Sc2PbSnO6 (R3), neutral Sc vacancy (site 2 of 2), 30-atom cell
functional: DFT-PBEsol
net spin magnetic moment per cell: 0.924 Bohr magnetons
largest atomic spin magnetic moment: 0.097 Bohr magnetons

Al$_{4}$GeO$_{8}$ (C2/m, no. 12), substitutional Co on the Al site (6-fold site), on 1 of 8 sublattice sites
functional: DFT-PBEsol
remark: doubtful
calculated widest band gap in the vicinity of the Fermi level: 1.442 eV
calculated highest occupied to lowest unoccupied eigenvalue gap: 1.442 eV

TaWS$_{4}$ (P-6m2, no. 187), substitutional Cl on the S site (next to 3 W), on 1 of 16 sublattice sites
functional: optB88-vdW
remark: doubtful: it includes the strain energy of another functional's geometry
ΔE$_{sub}$: 0.90 eV

orthorhombic perovskite RbNbO$_{3}$, neutral O vacancy (next to 1 Nb), relative to the pure elements, supercell of 30 atoms
functional: MACE-MPA-0 (machine-learned potential)
formation energy E$_{f}$: 4.36 eV

La$_{8}$Te (P-62m, no. 189)
functional: PW91
electronic DOS in a window of about ±0.4 eV centered on the Fermi energy: 1.426 states/eV per atom

Cu$_{3}$Ni (Pm-3m, no. 221)
functional: DFT-PBE
electronic DOS in a window of about ±0.4 eV centered on the Fermi energy: 0.549 states/eV per atom

GaAl$_{2}$N$_{3}$ (Cm, no. 8), substitutional Si on the Ga site (site 2 of 2), on 1 of 6 sublattice sites
functional: DFT-PBE
lattice parameter along the a axis: 11.58 Å
length of lattice vector b: 3.158 Å
cell length c: 7.484 Å
average of the 4 shortest interatomic distances from the doping site: 1.793 Å
relative change in mean atomic volume: 0.030 %

α-quartz SiO$_{2}$(0001) (P3$_{2}$21, no. 154), thickness t = 5.5 Å
functional: PBE+D4
ionization potential (IP): 8.33 eV
measured: SiO2 (amorphous): ionisation energy 9.4 eV

In3Ga5As8 (Amm2), neutral Ga vacancy (site 3 of 3), 32-atom cell, from the pure elements
functional: PET-OMAD-S (machine-learned potential)
formation energy E$_{f}$: 3.02 eV

L12 Fe$_{3}$Pd
functional: DFT-PBE
lattice parameter along the a axis: 3.728 Å
measured: a = 3.818 Å (diffraction)

CdCuGe(010) (Ima2, no. 46), thickness t = 9.5 Å
functional: DFT-PBEsol
electronic DOS in a window of about ±0.2 eV centered on the Fermi energy: 0.395 states/eV per atom

rutile SnO2 (P42/mnm), (100) surface, 11.9 Å film
functional: PBEsol+D3
ionization potential (IP): 7.87 eV
measured: SnO2 (rutile, P42/mnm): ionisation energy 8.5 eV

PbSnSe$_{2}$ (R-3m, no. 166)
functional: SevenNet-l3i5 (machine-learned potential)
V/N: 28.9 Å³ per atom

ZrCl$_{3}$ (P6$_{3}$/mcm, no. 193), neutral Cl vacancy, 24-atom host supercell
functional: r²SCAN+D3(BJ)
mean outward NN displacement Δr around the defect: 0.112 Å
maximum atomic displacement in the host lattice: 0.122 Å

BaAg$_{2}$S$_{2}$ (P-3m1, no. 164)
functional: PET-OMat-S+D3(BJ) (machine-learned potential)
V/N: 23.4 Å³ per atom
measured: volume 23.97 Å³/atom (diffraction)

rock-salt CdS(110) (Fm-3m, no. 225), thickness t = 9.5 Å
functional: DFT-PBEsol
specific surface energy: 0.75 J/m2